{"compound": "tetragonal SnSi₇Ge₈", "space_group": "P4̄m2", "method": "PW91", "polycrystalline transverse sound velocity [km/s]": 3.547, "Debye temperature ΘD from the average sound velocity [K]": 410.4}
{"compound": "tetragonal CdHgO₂", "space_group": "P4/mmm", "method": "rSCAN", "V/N [Å³/atom]": 13.8, "experiment": "CdHgO2 (C2/m): volume = 15.04 Å³/atom (diffraction)"}
{"compound": "monoclinic Nb₆CP₅", "space_group": "P2/m", "method": "revPBE", "N(E) within ~0.4 eV of EF [states/eV per atom]": 0.607}
{"compound": "orthorhombic NbTi₂VSi₄", "space_group": "Pmmm", "method": "DFT-PBE", "V/N [Å³/atom]": 14.6}